DFT results

SnPd2Li [Fm-3m, #225] | DFT-PBE | ΔE_f: -0.6 eV/atom
double perovskite IrLa2LiO6 | DFT-r2SCAN | density ρ: 7.72 g/cc | energy above the convex hull of competing phases: -42 meV per atom | crystal binding energy relative to isolated atoms: 5.94 eV/atom
CuO [I4/mmm, #139] | DFT-HSE06 | theoretical band gap: 3.0 eV
Co3Ca2O8 [P-1, #2] | r²SCAN+U (remark: the magnetic order is undecided) | maximum local magnetic moment: 0.91 μB | spontaneous magnetization: 0.08 T | energy change from FM to the most stable non-FM ordering: -4.3 meV per magnetic atom
Fe4CoLiO8 [Cm, #8] | r²SCAN+U | energy change from FM to the most stable non-FM ordering: -123.6 meV per magnetic atom
MoUO4 [P2/c, #13] | r²SCAN+rVV10 | magnetization M: 0.7 Bohr magnetons per atom
antiperovskite K3OI | DFT-PBE | volume: 31 Å³ per atom [experiment: volume = 29.49 Å³/atom (diffraction)]
Mn2LiCl4 [P-3m1, #164] | r²SCAN+U+rVV10 | maximum local magnetic moment: 4.51 μB | spontaneous magnetization: 0.00 T | energy change from FM to the most stable non-FM ordering: -158 meV per magnetic atom